DFT results

Crystal  Space group  Case  Functional  Remark  Result  measured
h-boron nitride  -  -  GLLB-SC  -  me* 0.67 mₑ  -
monoclinic ordered Sn0.5Si0.5O2  C2, No. 5  +1% biaxial strain in the (010) plane  DFT-LDA  doubtful  directionally averaged hole effective mass (harmonic mean) 6.512 mₑ  -
tetragonal Hf2LaKO6  P4/mmm, No. 123  -  DFT (PBEsol)  doubtful  directionally averaged hole effective mass (harmonic mean) 1.533 mₑ  -
orthorhombic TiSi3O8  Cmmm, No. 65  -1.6% biaxial strain in the (100) plane  rigid-ion Morse (force field)  -  strain energy per atom 8.222 meV per atom; mean biaxial stress (tension positive) -9.513 GPa  -
alpha-selenium monobromide  -  at 8 GPa  HSE06@PBE  -  computed minimum direct energy gap 1.696 eV  -
cubic ZrMgK2O4  F-43m, No. 216  -  DFT (PBE)  -  E_form -2.33 eV atom⁻¹  -
trigonal GaAl5P6  P31m, No. 157  -1.6% biaxial strain in the (0001) plane  PET-MAD-S 1.6 (machine-learned potential)  without LO-TO splitting  highest-frequency Γ mode without LO–TO splitting 456 1/cm  -
Cd4SSeTe2  P3m1  P3m1 order with 30% unlike pairs  Stillinger-Weber (force field)  -  C44 23.81 GPa; frequency of the highest optical mode at Γ in the computed cell 342.4 1/cm; energy per atom referenced to the P3m1-ordered phase with 20% unlike pairs -0.019 meV per atom; Poisson's ratio from the Hill-averaged bulk and shear moduli 0.277; speed of sound (longitudinal, polycrystalline) 3.803 km s⁻¹; transverse sound velocity vt of the polycrystalline aggregate 2.111 km s⁻¹  -
monoclinic ordered Sn0.25Ge0.75Se  Pm, No. 6  -  rev-vdW-DF2  -  a-axis length 4.417 Å; lattice parameter b 3.964 Å; cell length c 11.21 Å; mass density 5.518 g/cm³; average distance from each atom to its closest neighbor 2.615 Å; β (conventional cell) 90.45 degrees  -
TaZr3Si3Ge  Pm  -  PET-MAD-S 1.6 (machine-learned potential)  -  average volume per atom 17.2 Å3/atom  -
monoclinic Hg7SeSTe5  Cm, No. 8  -  Stillinger-Weber (force field)  -  average volume per atom 31.5 Å3/atom  -
cubic AgF (silver(I) fluoride)  Pm-3m, No. 221  +1% biaxial strain in the (001) plane  DFT-LDA  -  lowest zone-centre optic mode frequency (negative when imaginary) 165.9 1/cm  -
rhombohedral HgCdSeTe  R3m, No. 160  -  DFT-LDA  doubtful: it includes the strain energy of another functional's geometry  E_form -0.26 eV atom⁻¹  -
brizziite (sodium antimonate)  -  -  HSE06@PBE  -  computed electronic band gap 4.29 eV  band gap = 3.6 eV (ilmenite)
tetragonal Ti2La3N3O4  I-4m2, No. 119  +1% uniaxial strain along [110]  DFT (PBE)  -  me* 0.48 mₑ  -
monoclinic hafnia  -  -  WC  -  computed minimum direct energy gap 4.140 eV  smallest direct gap = 5.61 eV (monoclinic, powder, 300 K, diffuse reflectance)
monoclinic InScSi2O7  C2, No. 5  -2% biaxial strain in the (010) plane  DFT (PBEsol)  -  a-axis length 6.439 Å; lattice parameter b 8.783 Å; cell length c 4.622 Å; mass density 4.270 g/cm³; average distance from each atom to its closest neighbor 1.715 Å; shortest Si–neighbor distance in the first coordination shell 1.610 Å  -
Ru3RhAl4  P4/mmm  P4/mmm order with 33% unlike pairs  DFT (r2SCAN)  -  average volume per atom 13.2 Å3/atom  -
hexagonal BiInCu4  P-6m2, No. 187  -  DFT (PBE)  -  average volume per atom 17.3 Å3/atom  -
tetragonal Rb2PdBr4 (rubidium tetrabromopalladate)  P4/mmm, No. 123  -  DFT (PBEsol)  doubtful  directionally averaged hole effective mass (harmonic mean) 3.418 mₑ  -
orthorhombic Ni3Co2Si10  Immm, No. 71  +1.5% uniaxial strain along [100]  DFT (r2SCAN)  -  maximum first-shell Co–neighbour separation r_max 2.312 Å; average lateral strain -0.412 %  -
wurtzite CdS  P63mc  -0.75% biaxial strain in the (0001) plane  PET-OMat-S (machine-learned potential)  -  average volume per atom 26.0 Å3/atom  unstrained CdS (P63mc): volume = 25.12 Å³/atom (diffraction)
rhombohedral TlBiS2 (thallium bismuth sulfide)  R-3m, No. 166  at 0.5 GPa  DFT (r2SCAN)  -  average volume per atom 27.0 Å3/atom  TlBiS2 (R-3m) at ambient pressure: volume = 26.59 Å³/atom (295 K, diffraction)
GeSSe  -  freestanding sheet  DFT (PBE)  doubtful  EA 5.61 eV  -
trigonal Zn4Hg4S7Se  P3m1, No. 156  -4.5% uniaxial strain along [0001]  DFT (PBE)  -  strain energy per atom 12.90 meV per atom; applied uniaxial stress (σ > 0 for tension) -3.712 GPa  -
hexagonal Co3Ti3Si2Ge  P-6, No. 174  +1% biaxial strain in the (0001) plane  CHGNet 0.3.0 (machine-learned potential)  -  average volume per atom 13.4 Å3/atom  -
tetragonal BaSrTi2O6 (BST50)  P4/mmm, No. 123  P4/mmm order with 33% unlike pairs  PET-OMat-S (machine-learned potential)  -  relative energy E_rel (reference: Fm-3m ordering) -6.289 meV per atom  -
H4MnO2Br2  C2/m  +1% uniaxial strain along [010]  DFT (PBEsol)  not the ground state; doubtful  directionally averaged hole effective mass (harmonic mean) 1.654 mₑ  -
orthorhombic Al2LuLaO6  Imm2, No. 44  -  DFT (PBE)  -  average volume per atom 10.7 Å3/atom  -
NbTeSe  -  freestanding sheet  DFT (PBE)  -  DOS near EF (about ±0.2 eV) 0.721 states/eV per atom  -
Y3ScO6  Cmc21  -  DFT (PBEsol)  -  average volume per atom 13.2 Å3/atom  -
half-Heusler VRuSb  F-43m  -  DFT (PBE)  -  Poisson's ratio from the Hill-averaged bulk and shear moduli 0.365; speed of sound (longitudinal, polycrystalline) 5.242 km s⁻¹; transverse sound velocity vt of the polycrystalline aggregate 2.419 km s⁻¹; Debye temperature from elastic wave velocities 307.7 K  -